First-principles data

Formula  Symmetry  Case  Functional  Remark  Result  measured
W2Se3S  Cm  +1.6% equibiaxial strain in (001)  r²SCAN+rVV10  -  strain energy 7.786 meV/atom; average of the two in-plane principal stresses (tension taken as positive) 3.834 GPa  -
KBiMnO4  Pna21  -  PBE+U  -  net spin moment 0.43 μ_B/atom  -
aurostibite (AuSb2)  -  -  WC  -  near-Fermi-level density of states (DOS, window half-width ≈ 0.4 eV) 0.400 states/eV per atom  -
La2AlGaO6  R-3  at a pressure of 10 GPa  GGA-PBE  -  lattice constant a 5.411 Å; c-axis length 13.10 Å; mass density 7.060 g/cm^3; average nearest-neighbor distance 2.003 Å; shortest bond length from Ga to its first coordination sphere 1.964 Å; longest center-to-vertex distance in the Ga coordination polyhedron 1.964 Å  -
Au2CuInSn4  P2/m  -  r2SCAN meta-GGA  -  near-Fermi-level density of states (DOS, window half-width ≈ 0.2 eV) 0.401 states/eV per atom  -
SbGaSe2Te  Pm  +4.5% uniaxial strain along [100], other dimensions held  PBE+D3(BJ)  doubtful: the gap is so narrow that the bands may be crossed or inverted  computed min. direct gap 0.396 eV  -
CdZn9  Amm2  -  SevenNet-0 (machine-learned potential)  doubtful: it relaxed to a cell whose proportions differ from the given one's by over 8%  modulus of rigidity (Hill average) 7.07 GPa; Young's modulus E in the Hill approximation 20.38 GPa; polycrystalline Poisson's ratio ν (Hill average) 0.441; longitudinal acoustic velocity (polycrystalline average) 3.039 km s⁻¹; S-wave velocity of the polycrystalline material 0.991 km s⁻¹; Debye temperature from elastic wave velocities 132.8 K  -
Cs3YBr6  Fm-3m  -  r2SCAN meta-GGA  -  lattice constant a 12.32 Å; mass density 3.438 g/cm^3; average nearest-neighbor distance 3.156 Å; shortest bond length from Cs to its first coordination sphere 3.379 Å; longest center-to-vertex distance in the Cs coordination polyhedron 4.365 Å  -
CoZnTe2  R3m  uniaxially strained by -1.5% along [1-100]  GGA-PBE  -  computed energy gap 0.00 eV  -
GaAl2P2N  Imm2  -  GGA-PBEsol  -  hole effective mass m_h* harmonically averaged over directions 0.316 m0; modulus of rigidity (Hill average) 55.44 GPa; Young's modulus E in the Hill approximation 141.9 GPa  -
CoO2  -  sheet, +1.6% uniaxial strain in its plane, at right angles to a shortest lattice vector  GGA-PBEsol  -  average nearest-neighbor distance 1.861 Å; vertical height h between the lowest and highest atoms 1.853 Å; shortest bond length from O to its first coordination sphere 1.861 Å; longest center-to-vertex distance in the O coordination polyhedron 1.873 Å; in-plane transverse strain -0.536 %  -
ZrSiO4  Cmmm  -  r²SCANh  -  computed energy gap 2.82 eV  ZrSiO4 (I41/amd): band gap = 7.1 eV (estimate from synchrotron-excited luminescence spectra)
CoNiB  Fmmm  -  GGA-PBEsol  -  ΔH_f -0.32 eV per atom  -
SrCaRu2O6  I-42m  +1.5% equibiaxial strain in (100)  GGA-PBE  -  mean atomic volume 12.3 A^3/atom  -
L12 Pd3Fe  Pm-3m  +2.4% equibiaxial strain in (001)  GGA-PBE  -  net spin moment 1.07 μ_B/atom  unstrained Pd3Fe (Cu3Au type (L1_2), Pm-3m): saturation moment per atom = 0.975 μB
AlLuO3  P3m1  -  HSE06 hybrid DFT  -  computed energy gap 4.79 eV  -